First-principles data

Within LAK, orthorhombic Sn3In3Lu2 (space group #25) is found to have a density of states N(E) averaged over approximately E_F ± 0.2 eV of 0.480 states/eV per atom.
Within GFN1-xTB (tight binding), wurtzite InN (space group #186) is found to have a C44 of 22.83 GPa, a Poisson's ratio (Hill) of 0.335, a calculated Vickers hardness (empirical relation) of 4.312 GPa, a longitudinal sound speed in the polycrystalline material of 4.326 km/s, a polycrystalline shear wave velocity of 2.156 km/s and a θ_D from the mean sound velocity of 277.9 K. In experiments on it, the Vickers hardness is 11.2 GPa and the Debye temperature is 660 K (calorimetric, fit over narrow temperature range, heat capacity Debye fit). In experiments on InN (P63mc), the C44 is 55 GPa (film, grazing-incidence inelastic x-ray scattering).
Within MACE-MPA-0 (machine-learned potential), CrNb2N3 (space group I4/mmm) (remark: not the ground state; without LO-TO splitting) is found to have a highest phonon wavenumber at q = 0 (without LO–TO splitting) of 474 cm⁻¹.
Within PBEsol, triclinic SnZnCu2S3Se (space group #1) ([010] axis strained uniaxially by +1.2%) is found to have an average volume per atom of 20.3 Å³ per atom.
A 2D form of VS2 was studied in PBEsol, where its electron work function equals 5.99 eV.
Within r²SCAN, orthorhombic Bi4O4TeSe (space group #65) ([010] axis strained uniaxially by +2%) is found to have a maximum distance from Te to its first-shell neighbors of 3.932 Å and a strain averaged over the two transverse directions of -0.374 %.
Within PBE, scheelite-type RuKO4 (+4.5% (110) biaxial strain, out-of-plane dimension fixed) is found to have a magnetization M of 0.16 Bohr magnetons per atom.
epsilon-Bi2O3 was studied in PBE+D3, where its theoretical energy band gap equals 2.27 eV. In the lab, Bi2O3 (P21/c) shows a band gap of 2.9 eV.